Simulation summary

crystal  space group  system  observed  functional  remark  result
1T-HfS2  P-3m1  -  -  LAK  -  directional harmonic mean hole mass ⟨1/m_h*⟩⁻¹ 0.686 m0
Ru4GeSi3  R3  -2.4% uniaxial strain along [0001]  -  DFT-PBEsol  -  V/N 13.0 Å³ per atom
half-Heusler ZnNiSb  -  -  -  DFT-PBEsol  -  V/N 16.7 Å³ per atom
SnF4  I4/mmm  +0.8% biaxial strain in the (001) plane  -  r²SCAN+D3(BJ)  -  directional harmonic mean hole mass ⟨1/m_h*⟩⁻¹ 3.151 m0; total energy per atom referenced to zero strain 1.033 meV atom⁻¹; mean biaxial stress (tension positive) 2.459 GPa
RuZrSiN  R3m  -  -  WC  -  heat of formation -0.62 eV/atom
MoTi2HfN4  P3m1  -  -  PET-MAD-S 1.6 (machine-learned potential)  -  polycrystalline shear modulus in the Voigt-Reuss-Hill approximation 178.1 GPa; Hill Young's modulus E_H 430.9 GPa; single-crystal elastic constant C11 508.4 GPa; single-crystal elastic constant C12 148.4 GPa; single-crystal elastic constant C13 88.70 GPa; single-crystal elastic constant C33 556.5 GPa
51R-SiC  R3m  -  a = 3.073 Å (51R(1), hexagonal axes), density = 3.218 g/cm³ (51R, 300 K)  DFT (r2SCAN)  -  length of lattice vector a 3.078 Å; lattice parameter c 128.4 Å; density ρ 3.225 g/cm3; ⟨d_NN⟩ 1.884 Å; distance from carbon to the closest atom in its first coordination shell 1.883 Å; longest C bond length in the first coordination shell 1.893 Å
VGaC2  Cm  -  -  rev-vdW-DF2  doubtful: it includes the strain energy of another functional's geometry  heat of formation 0.35 eV/atom
Zr2SiGeO8  Pmmm  -  -  DFT-PBEsol  -  V/N 10.9 Å³ per atom
bcc Nb  -  -  -  DFT (r2SCAN)  -  density of states within about 0.2 eV of the Fermi energy 1.471 states/eV per atom; Fermi-surface average of v_F 5.757 10⁵ m/s
SnGe4Se5  Cm  -1% biaxial strain in the (001) plane  -  DFT-PBEsol  -  longest Se bond length in the first coordination shell 3.033 Å; out-of-plane strain normal to (001) 1.194 %
Bi2Te3  R-3m  at 4.5 GPa  Bi2Te3 (R-3m) at ambient pressure: smallest direct gap = 0.18 eV  hybrid DFT (HSE06)  -  calculated lowest direct band-gap energy E_dir 0.542 eV
BiNaS2  P-6m2  -  -  DFT-PBEsol  -  heat of formation -0.44 eV/atom
NbZrO2  P-6  on the lattice of ZrWO2  -  DFT-PBE  -  ⟨d_NN⟩ 2.149 Å; mean distance d_avg of the 6 nearest atoms from the Nb site 2.255 Å
AlLaO3  Imma  +2% uniaxial strain along [001]  unstrained AlLaO3 (pseudocubic perovskite, R-3c): density = 6.51 g/cm³ (single crystal, 298 K)  DFT-PBEsol  -  length of lattice vector a 5.330 Å; unit cell dimension b 7.484 Å; lattice parameter c 5.470 Å; density ρ 6.511 g/cm3; ⟨d_NN⟩ 2.017 Å; distance from lanthanum to the closest atom in its first coordination shell 2.466 Å
CdCa2Ge  Fmmm  -  -  revPBE  -  density of states within about 0.2 eV of the Fermi energy 0.339 states/eV per atom
MoWTaTi  Cmm2  -  -  PET-OMAD-S (machine-learned potential)  -  V/N 16.0 Å³ per atom
Sn4S4SeTe3  Pm  -  -  PBE+D3(BJ)  -  density of states within about 0.4 eV of the Fermi energy 0.311 states/eV per atom
NiMnAg2O4  C2/c  -  -  PBE+U  -  heat of formation -1.01 eV/atom
CrNi2P2O9  Iba2  -  -  PBE+U  -  net magnetization 0.00 μB/atom
alpha-BeO  -  +2.4% biaxial strain in the (10-10) plane  -  MACE-MPA-0 (machine-learned potential)  -  lowest optical phonon frequency at Γ (imaginary shown as negative) 299.2 1/cm
Hg2Sn2S2TeSe  Pmm2  -  -  DFT-PBE  -  density of states within about 0.4 eV of the Fermi energy 0.344 states/eV per atom
NiPtPdFe  Pmmm  on the lattice of FeCoPtNi  -  DFT-PBE  -  density of states within about 0.2 eV of the Fermi energy 0.886 states/eV per atom; Fermi-surface average of v_F 3.180 10⁵ m/s; electron spin polarization in an energy window around E_F -56.72 %; max. atomic spin moment m_s 3.006 Bohr magnetons
AuBi3Ag3Sb  Pmm2  -  -  DFT (r2SCAN)  -  calculated VBM–CBM gap 0.00 eV
Ga4P2AsSb  R3m  -  -  hybrid DFT (HSE06)  -  calculated VBM–CBM gap 0.42 eV
TaYO4  P21  +2% biaxial strain in the (001) plane, other dimensions held  -  revPBE  -  directional harmonic mean hole mass ⟨1/m_h*⟩⁻¹ 1.905 m0
NbTaKNaO6  R3  -  -  r²SCAN+rVV10  -  V/N 12.4 Å³ per atom
wurtzite AlAs  P63mc  -1.5% biaxial strain in the (0001) plane  unstrained AlAs (F-43m): volume = 22.67 Å³/atom (diffraction)  DFT (LDA)  -  V/N 22.0 Å³ per atom
WTaN2  Imm2  +6.75% shear strain between [100] and [001]  -  WC  -  density of states within about 0.2 eV of the Fermi energy 0.356 states/eV per atom; Fermi-surface average of v_F 5.300 10⁵ m/s
ZnScSi  P-6m2  on the lattice of ScAuSi  -  PET-OMat-S (machine-learned potential)  -  highest Gamma-point phonon wavenumber of the calculated cell 301.4 1/cm
Ge9C  Cm  +1.5% biaxial strain in the (010) plane  -  DFT (r2SCAN)  -  density of states within about 0.2 eV of the Fermi energy 0.054 states/eV per atom
Sn2SSe3  P-3m1  +0.5% biaxial strain in the (0001) plane  -  PBE+D3(BJ)  -  average electron effective mass 0.28 m0